DFT results

## ZrLi$_{2}$N$_{2}$ (space group P$\bar{3}$m1)
DFT-HSE06 results
calculated smallest valence-to-conduction band separation at the same k-point: 3.54 eV

## SnRh$_{2}$Ba$_{2}$ (space group C2/c), (11$\bar{1}$) surface
r²SCAN+rVV10 results
surface energy: 0.8 J m-2

## ordered ZnSiSb$_{0.5}$As$_{1.5}$ (space group C2)
perturbation theory (r²SCAN) results
ε$_{inf}$ specified in the AMSET settings: 12.0

## Cs$_{2}$Sb$_{4}$S$_{7}$ (space group C2/c)
phonons at Γ and the response to a field (r²SCAN+rVV10) results
static dielectric constant ε$_{s}$ (AMSET input): 22.6
effective phonon energy for polar optical scattering: 20 meV

## CuPt-ordered Ga$_{0.5}$Al$_{0.5}$As (space group R3m), temperature: 300, mass of: As, mass: 121.8
Boltzmann equation in the hybrid HSE06, with As's mass set to 121.8 results
relative coherence contribution to the lattice thermal conductivity at room temperature (BTE, HSE06, mass of one element modified): 0.13 %
four-phonon scattering fraction for heat-carrying phonons at room temperature (BTE, HSE06, one element's mass changed): 11.3 %
phonon mean free path at 50% cumulative lattice thermal conductivity at room temperature (BTE, HSE06, one element's mass changed): 550.2 nm
a-axis lattice thermal conductivity at room temperature (BTE, HSE06, atomic mass of one element modified): 54.16 W/m-K
b-axis lattice thermal conductivity κ$_{lat}$ at room temperature with mass substitution on one element (HSE06, phonon BTE): 54.16 W/m-K
lattice thermal conductivity along the c axis at room temperature (BTE, HSE06) with the atomic mass of one element altered: 48.58 W/m-K

## La2O2Se (space group P-3m1)
DFT-r2SCAN results
net spin moment: 0.0 μ_B/atom

## Hf$_{5}$Al$_{2}$N$_{3}$ (space group R$\bar{3}$m)
the Boltzmann equation for a metal (on r²SCAN's electron-phonon coupling, with PBEsol's spin-orbit correction) results
electron λ$_{mfp}$ (300 K, r2SCAN, any SOC correction applied): 5.5 nm
r2SCAN electron-phonon resistivity at room temperature, SOC-corrected where applicable: 41.04 μΩ cm
r2SCAN square-wire resistivity ρ (w = 8 nm, T = 300 K, any SOC correction included): 53.9 μΩ cm
electron Drude lifetime τ$_{D}$ at room temperature from r2SCAN, with spin–orbit correction if any: 11.6 fs
ratio of the largest to the smallest principal resistivity: 1.59
intrinsic (phonon-limited) resistivity along the easy transport direction at room temperature: 35.97 μΩ cm

## SnCa$_{3}$Se$_{4}$ (space group R$\bar{3}$m), temperature: 300, mass of: Se, mass: 127.6
Boltzmann equation in r²SCAN, with Se's mass set to 127.6 results
directionally averaged κ$_{L}$ at room temperature from the r2SCAN phonon BTE with one element's mass altered: 1.51 W/m-K
phonon thermal conductivity κ$_{ph}$ in the highest-κ direction at room temperature, from the Boltzmann equation with r2SCAN and a modified mass for one element: 1.57 W/m-K
smallest principal component of the lattice thermal conductivity tensor at room temperature from the Boltzmann transport equation with r²SCAN and a modified mass for one element: 1.38 W/m-K
ratio of maximum to minimum directional lattice thermal conductivity at room temperature from the Boltzmann transport equation with r2SCAN and an altered atomic mass for one element: 1.14
r2SCAN BTE isotope-pure κ$_{ph}$ at room temperature, averaged over directions, with one element assigned a different mass: 1.52 W/m-K
mean fractional linewidth ⟨Γ/ω⟩ at room temperature from the phonon BTE (r2SCAN, one element assigned a different mass): 5.91 %

## zinc-blende CoO (space group F-43m)
HSE06, on the structure from r²SCAN+U results
high-frequency dielectric constant (HSE06): 4.45
measured: CoO (Fm-3m): electronic permittivity 4.98 (295 K, infrared reflectivity)

## BaSb2B2O7 (space group R32), (0001) surface
DFT-r2SCAN results
surface energy: 0.3 J m-2

## In$_{2}$S (space group P$\bar{3}$m1)
DFT-r2SCAN results
electrical resistivity at 300 K: 54 μΩ cm

## Cd3BeTe4 (space group I-42m), temperature: 300
DFT-r2SCAN results
phonon thermal conductivity along the c axis at room temperature from r2SCAN Boltzmann transport calculations: 3.85 W/m-K

## TaBiCaO$_{5}$ (space group P2$_{1}$), (100) surface
DFT-r2SCAN results
surface energy: 0.8 J m-2

## antiperovskite Ca3BiN (space group Pm-3m), temperature: 600, bands: hse06, carriers: electrons, doping: 19
strained cells' levels (r²SCAN, without spin-orbit coupling) results
deformation potential constant E$_{1}$ for electrons: 3.2 eV

## InOBr (space group Pmmn)
r²SCAN+rVV10 results
net spin moment: 0.0 μ_B/atom

## Zn$_{3}$Ba$_{2}$F$_{10}$ (space group C2/m)
DFT-HSE06 results
calculated smallest valence-to-conduction band separation at the same k-point: 7.06 eV